Simulation summary

When MoVO5 (P4/n) is measured, the volume is 13.30 Å³/atom (diffraction). Calculations on MoVO₅ [P4/n] with PBE yield a volume per atom of 15.2 Å³/atom.

As measured, ZnF2 (P42/mnm) has a formation enthalpy of -764.4 kJ/mol, or -2.641 eV/atom (298 K, fluorine bomb calorimetry). Calculations on tetragonal ZnF₂ with r2SCAN yield a formation energy per atom of -2.59 eV atom⁻¹.

When Nd10OSe14 (I41/acd) is measured, a = 15.598, c = 20.629 Å (293 K, diffraction). Calculations on Nd₁₀OSe₁₄ [I4₁/acd] with revPBE yield a unit cell dimension a of 15.873 Å and a c of 21.004 Å.

With vdW-DF2, we obtain for K3SmAs2S8 [C2/c] a formation energy per atom of -1.01 eV atom⁻¹.

Experiment gives BiOBr (P4/nmm) a band gap of 2.83 eV (powder, diffuse reflectance). With MS2, we obtain for tetragonal BiOBr a theoretical band gap Eg of 2.41 eV.

With MS2, we obtain for BaMn2Sb2 [I4/mmm] (remark: in its own antiferromagnetic order) a net magnetic moment μ of 0.00 μ_B/atom.

In experiments on ThOSe (P4/nmm), the band gap is 1.65 eV (single crystal, single-crystal optical absorption). Calculations on ThOSe [P4/nmm] with r2SCANh yield a theoretical band gap Eg of 1.76 eV.

With r2SCAN, we obtain for montebrasite (LiAlPO₅H) (structure relaxed with r2SCAN+rVV10) an ion-clamped dielectric constant of 2.65.